Computed values

Calculations on iron carbide in Pnma (biaxially strained by -1.5% in the (100) plane) with GGA-PBEsol yield an average volume per atom of 9 Å3/atom. Experiment gives unstrained Fe3C (Pnma) a volume of 9.66 Å³/atom (20 K, diffraction). Calculations on Gd3Co2Ni7 in R-3m with PBE+U yield a lattice parameter along the a axis of 4.988 Å and a c of 24.55 Å. Calculations on wurtzite SiGe in P63mc with GW (G0W0 from PBE) yield a computed smallest valence-to-conduction band gap at the same k-point of 0.921 eV. With GGA-PBEsol, we obtain for HfZrN2 in P4/mmm (biaxially strained by +1.6% in the (001) plane) a density of electronic states g(E) within roughly 0.2 eV on either side of the Fermi level of 0.316 states/eV per atom, a Fermi-surface average of vF of 9.939 10⁵ m/s, an E(ε) − E(0) of 10.75 meV atom⁻¹ and a mean biaxial stress (tension positive) of 9.498 GPa. With HSE06@PBE, we obtain for AlBN2 in Pmm2 a computed smallest valence-to-conduction band gap at the same k-point of 4.279 eV. With PET-MAD-S 1.6 (machine-learned potential), we obtain for Au3InBi4 in P-3m1 an average volume per atom of 27 Å3/atom. With GGA-PBE, we obtain for Bi2RuFeO6 in R3 (+0.8% uniaxial strain along [0001]) a net magnetization of 0.5 μ_B/atom. With GGA-PBEsol, we obtain for Pb2STe in P4/nmm an average volume per atom of 30 Å3/atom. Calculations on Al2ScN3 in P3m1 (+1.5% strain applied along the [1-100] axis) with GGA-PBEsol yield an average lateral strain of -0.466 %. Calculations on GeSi3O8 in Cmmm (biaxially strained by +3% in the (001) plane) with PET-MAD-S 1.6 (machine-learned potential) yield an average volume per atom of 9 Å3/atom. Calculations on ZrHf7Si8 in Pmmm with r²SCAN yield an average volume per atom of 18 Å3/atom. Calculations on rhombohedral antimony (biaxially strained by -1.2% in the (0001) plane) with GGA-PBEsol yield a strain perpendicular to the (0001) plane of 1.349 %. Calculations on CoTiCu2 in Pmmm (at the lattice parameters of CoNiCu2) with GGA-PBEsol yield a mean nearest-neighbour distance of 2.388 Å and a mean bond length between the Ti site and its 12 nearest neighbours of 2.510 Å. Calculations on CdHgS2 in P-4m2 (-0.75% biaxial strain in the (001) plane) with GGA-PBE yield an average volume per atom of 26 Å3/atom. Calculations on potassium hexafluoromolybdate(III) in Fm-3m with GGA-PBEsol yield a lattice parameter along the a axis of 8.974 Å, a volumetric mass density of 3.007 g/cc, a mean nearest-neighbour distance of 2.306 Å, a minimum first-shell distance around F of 2.035 Å and a longest F bond length in the first coordination shell of 2.035 Å. When it is measured, a = 8.784 Å ((NH4)3FeF6 type, single crystal, X-ray diffraction) and the density is 3.23 g/cm³ ((NH4)3FeF6 type). Calculations on GeHfO3 in Amm2 with WC yield a computed smallest valence-to-conduction band gap at the same k-point of 2.980 eV. With GGA-PBEsol, we obtain for LuAgS2 in I4_1/amd a lattice parameter along the a axis of 5.294 Å, a c of 11.51 Å, a volumetric mass density of 7.148 g/cc, a mean nearest-neighbour distance of 2.655 Å, a minimum first-shell distance around Lu of 2.654 Å and a longest Lu bond length in the first coordination shell of 2.656 Å. With GGA-PBE, we obtain for MgCdNF in P3m1 a lowest Γ-point phonon frequency excluding acoustic modes (imaginary reported as negative) of 73.13 1/cm. With MACE-MPA-0 (machine-learned potential), we obtain for a sheet of WSSe (in-plane εxx = εyy = -1.5%) (remark: without LO-TO splitting) a maximum zone-center phonon frequency (no LO-TO splitting) of 405 1/cm. Calculations on B2NP in Cm with PBE+D3 (remark: without LO-TO splitting) yield a maximum zone-center phonon frequency (no LO-TO splitting) of 1071 1/cm. Calculations on MgFBr in P6_3/mmc (uniaxial [1-100] strain of +2.4%, laterally clamped) with r²SCAN yield an effective mass of electrons of 0.39 m0. Calculations on K2MnFeF6 in P2_1/m with PBE+U yield an average volume per atom of 15 Å3/atom. Calculations on RhCo in P3m1 with GGA-PBEsol yield a lowest Γ-point phonon frequency excluding acoustic modes (imaginary reported as negative) of 102.3 1/cm. Calculations on CoCuTe4 in P2_1/c (biaxially strained by +3% in the (001) plane) with GGA-PBEsol yield a lattice parameter along the a axis of 6.600 Å, a b lattice parameter of 6.514 Å, a c of 6.220 Å, a volumetric mass density of 7.866 g/cc, a mean nearest-neighbour distance of 2.571 Å and a minimum first-shell distance around Cu of 2.617 Å. With EAM (force field), we obtain for TaCu in Pm-3m an average volume per atom of 15 Å3/atom. With GGA-PBE, we obtain for Hf4Zr3C3N4 in I4mm an average volume per atom of 12 Å3/atom. With DFT-LDA, we obtain for 3C-SiC in F-43m (+2.4% uniaxial strain along [001]) (remark: without LO-TO splitting) a maximum zone-center phonon frequency (no LO-TO splitting) of 791 1/cm. In experiments on unstrained SiC (3C (zinc blende), F-43m), the highest zone-centre phonon is 797.5 cm⁻¹ (292 K, FTIR reflectance). With GGA-PBEsol, we obtain for Co3Si2 in P-6m2 (at the lattice parameters of Ru3Si2) a computed bandgap of 0.0 eV. Calculations on ZrPtSi2 in Pmc21 (+2% uniaxial strain along [010]) with WC yield a density of electronic states g(E) within roughly 0.2 eV on either side of the Fermi level of 0.491 states/eV per atom. With GGA-PBE, we obtain for NaScSn2O6 in I-42m a volumetric mass density of 5.344 g/cc, a mean nearest-neighbour distance of 2.132 Å, a lattice parameter along the a axis of 5.540 Å, a c of 8.129 Å and a mean bond length between the Sn site and its 6 nearest neighbours of 2.069 Å. With PET-OMat-S (machine-learned potential), we obtain for α-silicon nitride (biaxially strained by +2.4% in the (10-10) plane) an average volume per atom of 11 Å3/atom. Experimentally, unstrained Si3N4 (P31c) has a volume of 10.49 Å³/atom (diffraction). With mBJ, we obtain for InHF2 in P4/mmm (-2.4% biaxial strain in the (001) plane) an effective mass of electrons of 0.48 m0.